Calculated properties

With PBEsol, we obtain for CuInO<sub>2</sub> (P3m1) (+3% uniaxial strain parallel to [0001]) a volume of 13.8 Å³ per atom. In experiments on unstrained CuInO2 (R-3m), the volume is 13.60 Å³/atom (diffraction).
With PBE+U, we obtain for Cd<sub>4</sub>Ni<sub>2</sub>O<sub>7</sub> (Cmce) a volume of 12.4 Å³ per atom.
With PBE, we obtain for GaAl<sub>2</sub> (P-3m1) a volume of 17.1 Å³ per atom.
Calculations on KPb<sub>2</sub>PCl<sub>2</sub> (P-6m2) (under 4 GPa pressure) with PET-MAD-S 1.6 (machine-learned potential) yield a volume of 26.2 Å³ per atom.
With PBEsol, we obtain for Hf<sub>2</sub>Ti<sub>2</sub>VN<sub>5</sub> (C2/m) (+1% (001) biaxial strain) a volume of 10.2 Å³ per atom.
With MACE-MPA-0 (machine-learned potential), we obtain for ordered LiTa<sub>0.5</sub>Nb<sub>0.5</sub>O<sub>3</sub> (R3) (-1.5% (0001) biaxial strain) a volume of 10.7 Å³ per atom.
With MACE-MPA-0 (machine-learned potential), we obtain for FeNiBi<sub>2</sub> (Cmmm) (-1.2% uniaxial strain parallel to [100]) a volume of 20.4 Å³ per atom.
Calculations on rocksalt TiN with LDA yield a volume of 9.1 Å³ per atom. As measured, TiN (Fm-3m) has a volume of 9.49 Å³/atom (diffraction).